DFT results

## As1 B3 N2 (space group R32, no. 155)
r²SCAN+rVV10 results
a: 4.415 Å
c lattice constant: 28.29 Å
D_calc: 2.824 g/cm^3
average nearest-neighbour interatomic distance: 1.547 Å

## F6 Hg1 Re1 (space group R-3, no. 148)
PBEsol results
a: 5.637 Å
D_calc: 5.505 g/cm^3
average nearest-neighbour interatomic distance: 2.026 Å

## Mg1 Se2 Zn1 (space group P-6m2, no. 187), under uniaxial strain of +3% in the [0001] direction
PBEsol results
a: 4.326 Å
c lattice constant: 5.817 Å
D_calc: 4.362 g/cm^3
average nearest-neighbour interatomic distance: 2.498 Å
shortest Mg–neighbor distance in the first coordination shell: 2.498 Å
largest Mg–ligand distance in the first coordination shell: 2.908 Å

## triiron aluminide (space group I4/mmm, no. 139), nonmagnetic calculation
PBEsol results
a: 3.991 Å
c lattice constant: 10.76 Å
D_calc: 7.537 g/cm^3
average nearest-neighbour interatomic distance: 2.367 Å
expt.: Fe3Al (Fm-3m): density 6.72 g/cm³

## As2 Cs1 O7 V1 (space group C2, no. 5), (010) plane strained biaxially by +4.5%
r2SCAN results
a: 7.932 Å
cell parameter along the b axis: 8.302 Å
c lattice constant: 6.586 Å
D_calc: 3.413 g/cm^3
average nearest-neighbour interatomic distance: 1.854 Å
shortest V–neighbor distance in the first coordination shell: 2.006 Å

## Sc4RhCu2In (space group R-3m), at 8 GPa
r2SCAN results
a: 4.589 Å
c lattice constant: 22.51 Å
D_calc: 6.368 g/cm^3
average nearest-neighbour interatomic distance: 2.715 Å
shortest Rh–neighbor distance in the first coordination shell: 2.623 Å
largest Rh–ligand distance in the first coordination shell: 2.766 Å

## As1 Mn1 Ni2 (space group P4/mmm, no. 123)
PBEsol results
a: 3.571 Å
c lattice constant: 3.637 Å
D_calc: 8.852 g/cm^3
average nearest-neighbour interatomic distance: 2.525 Å
shortest Ni–neighbor distance in the first coordination shell: 2.525 Å
largest Ni–ligand distance in the first coordination shell: 2.549 Å

## barium manganese arsenide (space group I4/mmm, no. 139)
PBEsol results
a: 4.010 Å
c lattice constant: 13.02 Å
D_calc: 6.297 g/cm^3
average nearest-neighbour interatomic distance: 2.637 Å
expt.: a = 4.169, c = 13.473 Å (tetragonal ThCr2Si2-type, single crystal, 293 K, single-crystal x-ray diffraction)

## Co1 Ta7 (space group Im-3m, no. 229)
r2SCAN results
a: 6.482 Å
D_calc: 16.17 g/cm^3
average nearest-neighbour interatomic distance: 2.807 Å

## Ge1 O6 Pb1 Ti2 (space group Fm-3m, no. 225), at p = 8 GPa
r2SCAN results
a: 7.703 Å
D_calc: 6.852 g/cm^3
average nearest-neighbour interatomic distance: 2.085 Å
average of the 12 shortest interatomic distances from the Ge site: 2.724 Å

## SrYAuS3 (space group P21/m)
PBEsol results
a: 8.044 Å
cell parameter along the b axis: 3.951 Å
c lattice constant: 8.830 Å
D_calc: 5.737 g/cm^3
average nearest-neighbour interatomic distance: 2.657 Å
cell angle beta (conventional cell): 104.3 degrees

## Ba2 Br6 Sr1 (space group P-62m, no. 189)
r2SCAN results
a: 8.493 Å
c lattice constant: 4.707 Å
D_calc: 4.754 g/cm^3
average nearest-neighbour interatomic distance: 3.280 Å

## Ag1 F3 Li2 (space group P-3m1, no. 164), at p = 1.5 GPa
HSE06 results
a: 2.933 Å
c lattice constant: 8.031 Å
D_calc: 4.959 g/cm^3
average nearest-neighbour interatomic distance: 2.095 Å
shortest F–neighbor distance in the first coordination shell: 2.017 Å
largest F–ligand distance in the first coordination shell: 2.038 Å

## Ba2 Ga1 Te4 (space group P2_1/m, no. 11)
r2SCAN results
a: 8.173 Å
cell parameter along the b axis: 6.791 Å
c lattice constant: 9.890 Å
D_calc: 5.422 g/cm^3
average nearest-neighbour interatomic distance: 2.883 Å
cell angle beta (conventional cell): 107.5 degrees

## Cs1 Na2 Sb1 (space group Fm-3m, no. 225)
PBEsol results
a: 7.989 Å
D_calc: 3.917 g/cm^3
average nearest-neighbour interatomic distance: 3.459 Å

## SrAg2GeS2Se2 (space group C2)
HSE06 results
a: 10.53 Å
cell parameter along the b axis: 6.937 Å
c lattice constant: 7.210 Å
D_calc: 5.073 g/cm^3
average nearest-neighbour interatomic distance: 2.442 Å

## In7NAs6 (space group R3m)
r2SCAN results
a: 4.219 Å
c lattice constant: 72.39 Å
D_calc: 5.658 g/cm^3
average nearest-neighbour interatomic distance: 2.539 Å
shortest N–neighbor distance in the first coordination shell: 2.166 Å
largest N–ligand distance in the first coordination shell: 2.166 Å

## sodium lanthanum titanate (space group P4/mmm, no. 123), under uniaxial strain of +1.6% in the [110] direction
r2SCAN results
a: 3.891 Å
c lattice constant: 7.791 Å
D_calc: 4.980 g/cm^3
average nearest-neighbour interatomic distance: 2.086 Å
shortest La–neighbor distance in the first coordination shell: 2.663 Å
largest La–ligand distance in the first coordination shell: 2.778 Å

## Co1 F6 Tl1 (space group R-3, no. 148)
r2SCAN results
a: 5.081 Å
c lattice constant: 14.24 Å
D_calc: 5.904 g/cm^3
average nearest-neighbour interatomic distance: 1.940 Å

## O1 Zr3 (space group P6_322, no. 182), (0001) plane strained biaxially by +0.5%
r2SCAN results
a: 5.680 Å
c lattice constant: 5.179 Å
D_calc: 6.649 g/cm^3
average nearest-neighbour interatomic distance: 2.278 Å
shortest O–neighbor distance in the first coordination shell: 2.278 Å
largest O–ligand distance in the first coordination shell: 2.278 Å
expt.: O1 Zr3 (P6322): a = 5.617, c = 5.185 Å (powder, doped, neutron diffraction)

## C1 Si5 Sn4 (space group R3m, no. 160), at p = 1.5 GPa
r2SCAN results
a: 4.012 Å
c lattice constant: 49.58 Å
D_calc: 4.521 g/cm^3
average nearest-neighbour interatomic distance: 2.393 Å
shortest C–neighbor distance in the first coordination shell: 2.203 Å
largest C–ligand distance in the first coordination shell: 2.396 Å

## Ru3Pt2Ag (space group Cm), -0.5% biaxial strain in the (001) plane
r2SCAN results
a: 14.29 Å
cell parameter along the b axis: 2.711 Å
c lattice constant: 4.800 Å
D_calc: 15.16 g/cm^3
average nearest-neighbour interatomic distance: 2.635 Å
shortest Pt–neighbor distance in the first coordination shell: 2.615 Å

## Ag1 Sn1 Y1 (space group P6_3mc, no. 186), (0001) plane strained biaxially by +1.2%
r2SCAN results
a: 4.762 Å
c lattice constant: 7.390 Å
D_calc: 7.218 g/cm^3
average nearest-neighbour interatomic distance: 2.915 Å
shortest Y–neighbor distance in the first coordination shell: 3.069 Å
largest Y–ligand distance in the first coordination shell: 3.695 Å
expt.: unstrained Ag1 Sn1 Y1 (P63mc): a = 4.683, c = 7.372 Å (polycrystal, X-ray diffraction)

## MgCdB4 (space group Pmmm)
r2SCAN results
a: 3.114 Å
cell parameter along the b axis: 3.695 Å
c lattice constant: 5.386 Å
D_calc: 4.821 g/cm^3
average nearest-neighbour interatomic distance: 2.046 Å

## Ag5Al2 (space group I4/mmm), at 2.5 GPa
r2SCAN results
a: 3.154 Å
c lattice constant: 22.73 Å
D_calc: 8.713 g/cm^3
average nearest-neighbour interatomic distance: 2.715 Å

## MgYCu2 (space group P63/mmc), at 20 GPa
r2SCAN results
a: 4.251 Å
c lattice constant: 7.895 Å
D_calc: 6.459 g/cm^3
average nearest-neighbour interatomic distance: 2.581 Å
shortest Mg–neighbor distance in the first coordination shell: 2.552 Å
largest Mg–ligand distance in the first coordination shell: 2.552 Å

## C5 Fe1 O5 (space group C2/c, no. 15), at p = 3 GPa
r²SCAN+D3(BJ) results
a: 10.97 Å
cell parameter along the b axis: 6.324 Å
c lattice constant: 8.604 Å
D_calc: 2.304 g/cm^3
average nearest-neighbour interatomic distance: 1.198 Å
largest O–ligand distance in the first coordination shell: 1.144 Å
expt.: C5 Fe1 O5 (C2/c): a = 11.71, b = 6.8, c = 9.28 Å (X-ray diffraction, on the paper's own axes)

## O1 Ti2 Zr2 (space group P4/mmm, no. 123), (110) plane strained biaxially by +0.8%
r2SCAN results
a: 4.526 Å
c lattice constant: 4.114 Å
D_calc: 5.797 g/cm^3
average nearest-neighbour interatomic distance: 2.340 Å
shortest Zr–neighbor distance in the first coordination shell: 2.263 Å
largest Zr–ligand distance in the first coordination shell: 2.263 Å

## Mo1 Os3 (space group Pmmn, no. 59)
r2SCAN results
a: 4.366 Å
cell parameter along the b axis: 5.508 Å
c lattice constant: 4.783 Å
D_calc: 19.25 g/cm^3
average nearest-neighbour interatomic distance: 2.695 Å
shortest Mo–neighbor distance in the first coordination shell: 2.699 Å

## C3H20N4S10 (space group Fmm2, no. 42), at p = 0.5 GPa
r²SCAN+D3(BJ) results
a: 7.785 Å
cell parameter along the b axis: 19.37 Å
c lattice constant: 12.79 Å
D_calc: 1.490 g/cm^3
average nearest-neighbour interatomic distance: 1.281 Å
shortest S–neighbor distance in the first coordination shell: 1.369 Å

## Hf4 S2 Se10 Ti1 Zr1 (space group P1, no. 1), (001) plane strained biaxially by +3%
r²SCAN+D3(BJ) results
a: 7.363 Å
cell parameter along the b axis: 7.636 Å
c lattice constant: 9.575 Å
D_calc: 6.213 g/cm^3
average nearest-neighbour interatomic distance: 2.592 Å
shortest Zr–neighbor distance in the first coordination shell: 2.660 Å

## SrPd2In (space group Pmma), +2% biaxial strain in the (001) plane
r2SCAN results
a: 5.772 Å
cell parameter along the b axis: 4.558 Å
c lattice constant: 7.107 Å
D_calc: 7.376 g/cm^3
average nearest-neighbour interatomic distance: 2.793 Å
shortest Pd–neighbor distance in the first coordination shell: 2.684 Å